DFT results

| Crystal | Symmetry | Method | Remark | Result | observed |
|---|---|---|---|---|---|
| BiOS | #139 | r2SCAN+rVV10 | - | calculated least direct gap 1.18 eV | - |
| γ-Ti3O5 | - | r2SCAN+U | - | calculated least direct gap 0.10 eV | Ti3O5 (C2/m): band gap 0.14 eV |
| GaTb3O6 | #36 | HSE06 | 4f levels left out | calculated least direct gap 5.48 eV | - |
| LiInI4O12 | #2 | HSE06 | - | calculated least direct gap 4.72 eV; calculated band gap with spin-orbit coupling 4.65 eV | band gap 4.27 eV (optical diffuse reflectance) |
| YTaAs2O12S | #9 | HSE06 | - | calculated least direct gap 5.18 eV; calculated band gap with spin-orbit coupling 5.10 eV | - |
| CdLu2O4 | #227 | HSE06 | - | calculated least direct gap 3.83 eV; calculated band gap with spin-orbit coupling 3.80 eV | - |
| ordered LiCd0.5Zn0.5P | #160 | HSE06 | - | calculated least direct gap 1.81 eV; calculated band gap with spin-orbit coupling 1.79 eV | - |
| zinc-blende MgTe | - | HSE06 | - | calculated least direct gap 3.26 eV | band gap 3.6 eV |
| zinc-blende CuBr | - | HSE06 | - | calculated least direct gap 2.20 eV; calculated band gap with spin-orbit coupling 2.14 eV | band gap 3.08 eV (direct), band gap 3.07 eV (1.6 K) |
| TiPb4O6 | #9 | HSE06 | - | calculated least direct gap 3.44 eV; density 7.41 g/cm³; energy above competing phases 85 meV/atom | - |
| LaSb3O9 | #11 | HSE06 | - | calculated least direct gap 3.31 eV | - |
| Sr2PO4I | #14 | HSE06 | - | calculated least direct gap 5.37 eV; calculated band gap with spin-orbit coupling 5.09 eV | - |